Calculated properties

Ni2GeSi(100) surface (space group Pmn2_1, No. 31), t_film = 5.0 Å
functional: DFT-PBEsol
E_surf: 1.86 J m⁻²

GaAl4P3Sb2(11-20) surface (space group R3m, No. 160), t_film = 6.1 Å
functional: DFT-PBEsol
remark: doubtful: the gap is so narrow that the bands may be crossed or inverted
computed min. direct gap: 0.017 eV

InS (space group I4/mcm)
functional: DFT (r2SCAN)
calculated density: 4.757 g/cc
average distance from each atom to its closest neighbor: 2.697 angstrom
lattice parameter a: 7.878 angstrom
c-axis lattice parameter: 6.610 angstrom
mean In–neighbor distance (4 nearest neighbors): 2.915 angstrom
expt.: InS (orthorhombic, Pnnm): density 5.2 g/cm³ (298 K)

Ag2ZnSiSO3 (space group Pc, No. 7)
functional: DFT (r2SCAN)
volume per atom: 14.6 A^3/atom

Ruddlesden-Popper Ba2PbO4(001) surface, t_film = 13.3 Å
functional: PBE+D3(BJ)
EA: 2.42 eV

Cu2ClBr (space group Pmc21), (010) surface, 19.9 Å film
functional: DFT-PBEsol
computed energy band gap: 0.80 eV

Cs2PbSnICl5 (space group Pmmm, No. 47)
functional: TPSS
remark: doubtful: it includes the strain energy of another functional's geometry
mixing energy relative to Cs2PbSnCl6 and Cs2PbSnI6 in the P4/mmm structure: 28.51 meV atom⁻¹

cesium tin lead bromide (Cs4SnPb3Br12) (space group Im-3m, No. 229)
functional: DFT-PBEsol
ΔEf: -1.40 eV per atom

Ga2AlPAs2 (space group Cm), (010) surface, 7.9 Å film
functional: DFT-PBEsol
EA: 4.21 eV

CdHgSSe(11-20) surface (space group R3m, No. 160), t_film = 4.3 Å
functional: PBE+D3
computed min. direct gap: 1.887 eV

Hg4SeTe3 (space group Fmm2, No. 42)
functional: r²SCAN+D3(BJ)
volume per atom: 33.4 A^3/atom

GaAlAsSb(11-20) surface (space group R3m, No. 160), t_film = 6.4 Å
functional: DFT-PBE
ionisation energy: 4.92 eV

KAu4In6 (space group P-6m2)
functional: DFT (r2SCAN)
lattice parameter a: 8.213 angstrom
c-axis lattice parameter: 4.392 angstrom
expt.: a = 8.058, c = 4.441 Å (293 K, diffraction)

indium gallium zinc oxide (InGaZnO4) (space group R3m, No. 160), Ga-site Sn, substitution level 1/4
functional: DFT-PBE
computed max. energy gap near EF: 0.708 eV
computed highest occupied to lowest unoccupied eigenvalue gap: 0.000 eV
expt.: undoped InGaZnO4 (phase not stated): band gap 3.4 eV

YCuZn2 intermetallic (space group Fm-3m, No. 225)
functional: rSCAN
remark: doubtful: the cell and its end members may not have kept one structure
mixing energy relative to YZn and CuZn in the Pm-3m structure: 27.30 meV atom⁻¹

SiSn (space group P3m1), neutral Sn vacancy (site 1 of 3), 24-atom cell
functional: DFT-PBEsol
remark: doubtful: the moment doesn't fit the electron count, so bands are partly filled on this k-mesh
total spin magnetic moment of the cell: 0.520 μ_B
largest on-site spin moment: 0.111 μ_B

silver tantalum sulfide (AgTaS3) (space group Cmcm, No. 63), (110) facet, t_film = 9.7 Å
functional: DFT-PBEsol
EA: 5.17 eV

InAlAsSb (space group P2221), (110) surface, 13.1 Å film
functional: DFT (LDA)
ionisation energy: 5.09 eV

Pt2SSe3 (space group Cm, No. 8), neutral S-on-Pt antisite defect (next to 2 S and 4 Se), 36-atom supercell
functional: DFT-PBEsol
D(E) averaged from about 0.4 eV below to about 0.4 eV above EF: 0.241 states/eV per atom

tantalum niobium nitride (Ta2NbN3) (space group P-6, No. 174), neutral missing N atom, 36-atom supercell
functional: DFT-PBE
D(E) averaged from about 0.4 eV below to about 0.4 eV above EF: 0.197 states/eV per atom

MgZnGeSiN4 (space group P1, No. 1)
functional: DFT (r2SCAN)
volume per atom: 11.0 A^3/atom

AlInTeSe, two-dimensional crystal
functional: DFT-PBEsol
remark: doubtful
EA: 3.84 eV

Pt4Se3S5, sheet
functional: HSE06@PBE
computed energy band gap: 2.25 eV

Ga3Al2As3P2 (space group Cm, No. 8)
functional: DFT (LDA)
calculated density: 4.297 g/cc
average distance from each atom to its closest neighbor: 2.372 angstrom
lattice parameter a: 12.99 angstrom
b lattice parameter: 3.917 angstrom
c-axis lattice parameter: 9.595 angstrom
β angle of the conventional unit cell: 119.5 degrees

platinum palladium sulfide (PtPdS4), neutral missing Pd atom in a sheet, 36-atom supercell, referenced to the pure elements
functional: PET-OMAD-S (machine-learned potential)
formation energy E_f: 2.92 eV

TiCo3Al2 intermetallic (space group Pmma, No. 51)
functional: DFT-PBE
D(E) averaged from about 0.4 eV below to about 0.4 eV above EF: 0.507 states/eV per atom
DOS spin polarization near EF: 30.59 %
largest on-site spin moment: 0.460 μ_B

BiSb3Te6 (space group Cm, No. 8), Te-site As (site 4 of 6), substitution level 1/18
functional: PBE+D3(BJ)
remark: doubtful
c-axis lattice parameter: 20.07 angstrom

ZnSiN2(11-20) surface (space group P3m1, No. 156), t_film = 4.6 Å
functional: optB88-vdW
EA: 4.74 eV

SnSi4C5 (space group P3m1), neutral C vacancy (site 4 of 5), 30-atom cell, from the pure elements
functional: PET-OMat-S (machine-learned potential)
formation energy E_f: 3.73 eV

SnSi2Ge3N8 (space group Pm)
functional: PET-OMat-S+D3(BJ) (machine-learned potential)
ΔEf: -0.44 eV per atom

GaAlBi2 intermetallic (space group P3m1, No. 156)
functional: DFT-PBE
computed energy band gap: 0.00 eV

MnTiSe3 (space group R3m)
functional: DFT (LDA)
remark: not the ground state
net magnetic moment μ: 0.92 μB/atom